formula; symmetry; method; volume [Å³/atom]; experimental value
Ag2S3; #43; DFT (r2SCAN); 23.6; -
HfTiInN; P-3m1; r²SCAN+rVV10; 15.4; -
Bi3AsTe3; #160; r²SCAN+rVV10; 32.5; -
Ba2LaCu2CoO7; Ima2; DFT (r2SCAN); 14.4; -
wurtzite indium arsenide; -; HSE06+D3; 27.3; InAs (F-43m): volume 27.79 Å³/atom (diffraction)
Sr5Ca3Si4; #6; DFT (r2SCAN); 31.0; -
Zn8Ti7RuN16; P1; r²SCANh; 11.9; -
Mn3PtO8; #166; r²SCAN+U+rVV10; 10.8; -